Calculated properties

| Formula | Space group | Case | lab value | Method | Remark | Result |
|---|---|---|---|---|---|---|
| Cd2SnS3 | P-3m1 | - | - | PBEsol | - | VRH shear modulus G 31.00 GPa; Hill Young's modulus E<sub>H</sub> 81.84 GPa; elastic tensor component C<sub>11</sub> 116.8 GPa; elastic tensor component C<sub>12</sub> 55.47 GPa; elastic tensor component C<sub>13</sub> 57.68 GPa; elastic tensor component C<sub>33</sub> 106.8 GPa |
| Al<sub>2</sub>Ga<sub>4</sub>N<sub>3</sub>AsP<sub>2</sub> | R3, no. 146 | +2.4% biaxial strain in the (0001) plane | - | WC | - | density of states within about 0.4 eV of the Fermi energy 0.078 states/eV per atom |
| Y4Ag3Hg | P4/mmm | - | - | HSE06 | - | density of states within about 0.2 eV of the Fermi energy 0.517 states/eV per atom |
| FeLaO<sub>3</sub> | P4/mbm, no. 127 | - | FeLaO3 (Pnma): formation enthalpy = -1374 kJ/mol (298 K) | TM | doubtful | formation energy from the elements -2.5 eV/atom |
| TiMnO4 | P21/c | - | - | r2SCAN+rVV10 | - | largest single-site spin moment (m<sub>max</sub>) 2.742 Bohr magnetons |
| HoFe3Cu2 | P6/mmm | - | - | MACE-MPA-0 (machine-learned potential) | - | elastic tensor component C<sub>44</sub> 53.30 GPa; polycrystalline Poisson's ratio ν (Hill average) 0.285; longitudinal sound velocity v<sub>l</sub> (polycrystalline) 4.551 km/s; isotropic aggregate V<sub>S</sub> 2.496 km/s; Θ<sub>D</sub> (elastic) 337.3 K |
| SnCdPb<sub>3</sub>Te<sub>5</sub> | R3m, no. 160 | - | - | TPSSh | - | calculated band-gap energy 0.8 eV |
| Nb<sub>6</sub>C<sub>5</sub>N | P-31m, no. 162 | - | - | PET-OMAD-S (machine-learned potential) | - | VRH shear modulus G 149.1 GPa; Hill Young's modulus E<sub>H</sub> 381.3 GPa; elastic tensor component C<sub>11</sub> 508.9 GPa; elastic tensor component C<sub>12</sub> 180.8 GPa; elastic tensor component C<sub>13</sub> 155.7 GPa; elastic tensor component C<sub>33</sub> 583.2 GPa |
| Hf6Bi2As | P-62m | - | - | optB88-vdW | doubtful: it includes the strain energy of another functional's geometry | formation energy from the elements -0.3 eV/atom |
| AlB<sub>2</sub>N<sub>3</sub> | Cm, no. 8 | at 1.5 GPa | - | rev-vdW-DF2 | doubtful | hole effective mass (harmonic mean over directions) 1.090 m_e |
| Sn<sub>2</sub>Sc<sub>6</sub>O | P-3m1, no. 164 | - | - | PBEsol | - | formation energy from the elements -1.1 eV/atom |
| ordered HfGa<sub>0.5</sub>Al<sub>1.5</sub> | R-3m, no. 166 | - | - | HSE06 | - | VRH shear modulus G 99.35 GPa; Hill Young's modulus E<sub>H</sub> 235.4 GPa; elastic tensor component C<sub>11</sub> 255.2 GPa; elastic tensor component C<sub>12</sub> 57.45 GPa; elastic tensor component C<sub>13</sub> 61.09 GPa; elastic tensor component C<sub>33</sub> 250.3 GPa |
| Zn<sub>2</sub>AuCaGe | I4mm, no. 107 | - | - | r²SCAN | - | formation energy from the elements -0.5 eV/atom |
| ordered In<sub>0.6</sub>Al<sub>0.4</sub>P<sub>0.6</sub>As<sub>0.4</sub> | Cm, no. 8 | - | - | HSE06 | - | calculated lowest direct bandgap 1.832 eV; median energy of optical transitions 4.896 eV |
| PdIrSi | P4/nmm, no. 129 | - | - | SevenNet-l3i5 (machine-learned potential) | - | formation energy from the elements -0.4 eV/atom |
| SnNiCu<sub>2</sub> | R3m, no. 160 | - | - | r²SCAN | - | density of states within about 0.2 eV of the Fermi energy 0.402 states/eV per atom |
| SnIr<sub>2</sub>LaSi | I4mm, no. 107 | - | - | PET-OMat-S (machine-learned potential) | - | elastic tensor component C<sub>44</sub> 75.81 GPa; polycrystalline Poisson's ratio ν (Hill average) 0.253; longitudinal sound velocity v<sub>l</sub> (polycrystalline) 4.388 km/s; isotropic aggregate V<sub>S</sub> 2.522 km/s; Θ<sub>D</sub> (elastic) 307.0 K |
| RuAu4Cu3 | Pmmm | - | - | HSE06 | - | calculated band-gap energy 0.0 eV |
| Zn<sub>7</sub>Mo | Fm-3m, no. 225 | - | - | PBEsol | - | density 8.123 g/cc; average distance from each atom to its closest neighbor 2.715 Å; unit-cell parameter a 7.678 Å; mean distance d<sub>avg</sub> of the 12 nearest atoms from the Mo site 2.715 Å |
| CoIrMn<sub>6</sub> | P4/mmm, no. 123 | - | - | r²SCAN | - | mean atomic volume 11 Å³/atom |
| ScKO<sub>2</sub> | P6<sub>3</sub>/mmc, no. 194 | at 10 GPa | - | PBEsol | - | B<sub>0</sub> 150 GPa |
| ordered Mg<sub>0.5</sub>Cd<sub>0.5</sub>S | Amm2, no. 38 | - | - | r²SCAN | - | VRH shear modulus G 9.38 GPa; Hill Young's modulus E<sub>H</sub> 25.33 GPa; polycrystalline Poisson's ratio ν (Hill average) 0.350; longitudinal sound velocity v<sub>l</sub> (polycrystalline) 3.506 km/s; isotropic aggregate V<sub>S</sub> 1.685 km/s |
| Sn<sub>5</sub>Ru<sub>6</sub>P | Immm, no. 71 | - | - | HSEsol | - | mean atomic volume 15 Å³/atom |
| Na<sub>3</sub>PSe<sub>4</sub> | Pmn2<sub>1</sub>, no. 31 | - | - | HSE06 | - | mean atomic volume 30 Å³/atom |